SnTe (space group R3m) by DFT (PBEsol) -> mass per unit volume 6.579 g cm⁻³, mean nearest-neighbor separation 3.137 angstrom, a-axis length 4.447 angstrom, lattice constant c 10.89 angstrom, average nearest-neighbor distance at the 6-coordinate Sn site 3.144 angstrom [observed: SnTe (β, cubic, Fm-3m): density = 6.445 g/cm³]
rock-salt BiSe by PBE+D3(BJ) -> mass per unit volume 8.515 g cm⁻³, mean nearest-neighbor separation 3.039 angstrom, a-axis length 6.079 angstrom, closest interatomic contact involving bismuth 3.039 angstrom [observed: a = 5.99 Å (halite, 298 K); BiSe (hexagonal, P-3m1): density = 8.4 g/cm³]
NbTiCoSi2 (space group I-4m2, tetragonal) by DFT (PBE) -> mass per unit volume 5.820 g cm⁻³, mean nearest-neighbor separation 2.453 angstrom, a-axis length 3.633 angstrom, lattice constant c 11.06 angstrom, average nearest-neighbor distance at the 16-coordinate Nb site 3.061 angstrom
WRu2N3 (space group P-6m2) by DFT (PBEsol) -> mass per unit volume 11.72 g cm⁻³, mean nearest-neighbor separation 2.084 angstrom, a-axis length 2.883 angstrom, lattice constant c 8.424 angstrom, average nearest-neighbor distance at the 6-coordinate Ru site 2.234 angstrom
rock-salt TiN (space group Fm-3m), +3% biaxial strain in the (001) plane by DFT (PBE) -> mass per unit volume 5.118 g cm⁻³, mean nearest-neighbor separation 2.098 angstrom, minimum first-shell distance around Ti 2.098 angstrom, largest Ti–ligand distance in the first coordination shell 2.187 angstrom, perpendicular strain ε⊥ along the (001) normal -1.215 % [observed: unstrained TiN (face-centred cubic, Fm-3m): density = 5.4 g/cm³ (298 K)]
Co5Ag6Ni (space group P3m1, trigonal) by DFT (PBE) -> mass per unit volume 9.550 g cm⁻³, mean nearest-neighbor separation 2.618 angstrom, a-axis length 2.735 angstrom, lattice constant c 26.86 angstrom, average nearest-neighbor distance at the 12-coordinate Ni site 2.728 angstrom
NaCl-type AgF, +0.75% biaxial strain parallel to (001) by DFT (PBE) -> mass per unit volume 6.642 g cm⁻³, mean nearest-neighbor separation 2.481 angstrom, minimum first-shell distance around Ag 2.481 angstrom, largest Ag–ligand distance in the first coordination shell 2.528 angstrom, perpendicular strain ε⊥ along the (001) normal -1.156 % [observed: unstrained AgF (rock salt (B1), Fm-3m): density = 7.076 g/cm³]
alpha-GaF3 by DFT (PBEsol) -> mass per unit volume 4.490 g cm⁻³, mean nearest-neighbor separation 1.901 angstrom, a-axis length 4.970 angstrom, lattice constant c 13.15 angstrom, average nearest-neighbor distance at the 6-coordinate Ga site 1.901 angstrom [observed: density = 4.47 g/cm³ (trigonal, heated in F2 at 630 C), a = 5.012, c = 12.99 Å (293 K, diffraction)]
SrI2 (space group Fm-3m, cubic), -1.5% biaxial strain parallel to (001) by DFT (r2SCAN) -> mass per unit volume 4.465 g cm⁻³, mean nearest-neighbor separation 3.455 angstrom, minimum first-shell distance around I 3.455 angstrom, largest I–ligand distance in the first coordination shell 3.455 angstrom, perpendicular strain ε⊥ along the (001) normal 0.577 % [observed: unstrained SrI2 (Pbca): density = 4.55 g/cm³]
Cs2MnCoI6 (space group P-3m1, trigonal) by DFT (PBE) -> mass per unit volume 4.629 g cm⁻³, mean nearest-neighbor separation 3.089 angstrom, a-axis length 8.293 angstrom, lattice constant c 6.873 angstrom, average nearest-neighbor distance at the 6-coordinate Co site 2.817 angstrom
hcp Sc (space group P6_3/mmc, hexagonal) by DFT (PBEsol) -> mass per unit volume 3.159 g cm⁻³, mean nearest-neighbor separation 3.168 angstrom, a-axis length 3.277 angstrom, lattice constant c 5.082 angstrom, average nearest-neighbor distance at the 12-coordinate Sc site 3.223 angstrom [observed: density = 2.99 g/cm³ (hex), a = 3.309, c = 5.268 Å (hexagonal close packed, 298 K, average of several determinations)]
LuSc2F9 (space group Cmmm) by DFT (PBEsol) -> mass per unit volume 3.493 g cm⁻³, mean nearest-neighbor separation 2.022 angstrom, a-axis length 5.794 angstrom, cell parameter along the b axis 17.39 angstrom, lattice constant c 4.115 angstrom, average nearest-neighbor distance at the 6-coordinate Lu site 2.107 angstrom
ZnSe (space group P6_422, hexagonal) by DFT (PBE) -> mass per unit volume 5.614 g cm⁻³, mean nearest-neighbor separation 2.523 angstrom, a-axis length 4.020 angstrom, lattice constant c 9.150 angstrom, average nearest-neighbor distance at the 4-coordinate Se site 2.523 angstrom [observed: ZnSe (F-43m): density = 5.27 g/cm³ (Irtran 4)]
Pb2ZrRuO6 (space group P4/mmm) by DFT (PBEsol) -> mass per unit volume 8.861 g cm⁻³, mean nearest-neighbor separation 2.158 angstrom, a-axis length 4.034 angstrom, lattice constant c 8.091 angstrom, average nearest-neighbor distance at the 6-coordinate Ru site 1.998 angstrom
IrPtAl2 (space group P4/mmm, tetragonal) by DFT (PBE) -> mass per unit volume 12.84 g cm⁻³, mean nearest-neighbor separation 2.638 angstrom, a-axis length 2.900 angstrom, lattice constant c 6.789 angstrom, average nearest-neighbor distance at the 8-coordinate Pt site 2.711 angstrom
SnCdO2 (space group Pm, monoclinic) by DFT (PBE) -> mass per unit volume 6.117 g cm⁻³, mean nearest-neighbor separation 2.155 angstrom, a-axis length 5.175 angstrom, cell parameter along the b axis 3.554 angstrom, lattice constant c 11.65 angstrom, β angle of the conventional unit cell 91.56 °
rock-salt AgCl, +2% biaxial strain parallel to (001) by DFT (LDA) -> mass per unit volume 6.075 g cm⁻³, mean nearest-neighbor separation 2.623 angstrom, minimum first-shell distance around Ag 2.623 angstrom, largest Ag–ligand distance in the first coordination shell 2.733 angstrom, perpendicular strain ε⊥ along the (001) normal -2.117 % [observed: unstrained AgCl (rock salt, Fm-3m): density = 5.59 g/cm³]
TiO2 (space group Fd-3m, cubic) by DFT (PBEsol) -> mass per unit volume 1.826 g cm⁻³, mean nearest-neighbor separation 1.806 angstrom, a-axis length 8.344 angstrom, average nearest-neighbor distance at the 4-coordinate Ti site 1.806 angstrom [observed: TiO2 (tetragonal): density = 4.23 g/cm³ (298 K)]
CsNiI3 (space group P63/mmc) by DFT (r2SCAN) -> mass per unit volume 4.923 g cm⁻³, mean nearest-neighbor separation 3.032 angstrom, a-axis length 8.123 angstrom, lattice constant c 6.756 angstrom, average nearest-neighbor distance at the 6-coordinate Ni site 2.773 angstrom [observed: a = 7.947, c = 6.657 Å (100 K, diffraction)]
Sn2SiC (space group Pmm2, orthorhombic) by DFT (PBE) -> mass per unit volume 5.399 g cm⁻³, mean nearest-neighbor separation 2.187 angstrom, a-axis length 3.170 angstrom, cell parameter along the b axis 4.262 angstrom, lattice constant c 6.319 angstrom, average Sn-site bond length (first coordination sphere) 2.724 angstrom
Si3GeN4SeO (space group P1, triclinic), P1-type order, 38% pairs of dissimilar atoms by DFT (PBEsol) -> mass per unit volume 3.916 g cm⁻³, mean nearest-neighbor separation 1.773 angstrom, a-axis length 5.558 angstrom, cell parameter along the b axis 7.322 angstrom, lattice constant c 7.435 angstrom
Au2Ge (space group P6_3/mmc, hexagonal) by DFT (PBEsol) -> mass per unit volume 14.53 g cm⁻³, mean nearest-neighbor separation 2.739 angstrom, a-axis length 4.654 angstrom, lattice constant c 5.688 angstrom, average nearest-neighbor distance at the 11-coordinate Ge site 2.908 angstrom
PbReS2Se2 (space group P3m1, trigonal) by rev-vdW-DF2 -> mass per unit volume 7.616 g cm⁻³, mean nearest-neighbor separation 2.594 angstrom, a-axis length 3.656 angstrom, lattice constant c 11.59 angstrom, average nearest-neighbor distance at the 6-coordinate Pb site 2.752 angstrom
LaGdV2O8 (space group I-4m2, tetragonal) by DFT (PBE) -> mass per unit volume 4.929 g cm⁻³, mean nearest-neighbor separation 1.840 angstrom, a-axis length 7.404 angstrom, lattice constant c 6.466 angstrom, average nearest-neighbor distance at the 8-coordinate La site 2.498 angstrom
In6PtGe2O9 (space group Fm-3m, cubic), +1% biaxial strain parallel to (001) by DFT (PBE) -> mass per unit volume 7.228 g cm⁻³, mean nearest-neighbor separation 2.056 angstrom, minimum first-shell distance around O 1.783 angstrom, largest O–ligand distance in the first coordination shell 2.657 angstrom, perpendicular strain ε⊥ along the (001) normal -1.132 %
LuScO3 (space group P3m1) by DFT (PBEsol) -> mass per unit volume 7.707 g cm⁻³, mean nearest-neighbor separation 2.137 angstrom, a-axis length 3.453 angstrom, lattice constant c 5.592 angstrom, average nearest-neighbor distance at the 6-coordinate Lu site 2.245 angstrom
B4N3Sb (space group Imm2) by PBE+D3(BJ) -> mass per unit volume 3.220 g cm⁻³, mean nearest-neighbor separation 1.493 angstrom, a-axis length 2.654 angstrom, cell parameter along the b axis 12.91 angstrom, lattice constant c 6.233 angstrom, average nearest-neighbor distance at the 3-coordinate Sb site 2.289 angstrom
Sc4Ga3BN8 (space group Pm) by DFT (PBE) -> mass per unit volume 4.294 g cm⁻³, mean nearest-neighbor separation 1.910 angstrom, a-axis length 5.806 angstrom, cell parameter along the b axis 3.337 angstrom, lattice constant c 10.22 angstrom, β angle of the conventional unit cell 90.02 °
AlTaO4 (space group Cmc2_1, orthorhombic), at a pressure of 10 GPa by DFT (r2SCAN) -> mass per unit volume 6.742 g cm⁻³, mean nearest-neighbor separation 1.817 angstrom, average nearest-neighbor distance at the 7-coordinate Al site 2.167 angstrom [observed: AlTaO4 (alumotantite, Pbcn) at ambient pressure: density = 7.47 g/cm³]
Hf2Ti3TaN6 (space group Cm, monoclinic) by DFT (PBEsol) -> mass per unit volume 10.33 g cm⁻³, mean nearest-neighbor separation 2.132 angstrom, a-axis length 13.42 angstrom, cell parameter along the b axis 3.071 angstrom, lattice constant c 6.142 angstrom, β angle of the conventional unit cell 103.5 °
BaTiAg2Sb4 (space group P4mm, tetragonal) by DFT (LDA) -> mass per unit volume 7.627 g cm⁻³, mean nearest-neighbor separation 2.915 angstrom, a-axis length 4.257 angstrom, lattice constant c 10.67 angstrom, average nearest-neighbor distance at the 12-coordinate Ti site 3.113 angstrom
PtNi3 (space group R-3m), spins alternating (11-20) planes by DFT (PBEsol) -> mass per unit volume 13.05 g cm⁻³, mean nearest-neighbor separation 2.460 angstrom